How well do first-principles methods describe DyMnO3 (P63cm)?

Lattice constant a
- calculated, PBE+U: 6.222 Å
- expt.: 6.182 Å (hexagonal)

Lattice constant c
- calculated, PBE+U: 11.54 Å
- expt.: 11.461 Å (hexagonal, powder XRD)
- expt.: 11.453 Å (diffraction)

Volume
- calculated, DFT (r2SCAN): 12.33 Å³/atom
- calculated, r2SCAN+U: 12.42 Å³/atom
- calculated, PBE+U: 12.9 Å³/atom
- expt.: 12.64 Å³/atom (diffraction)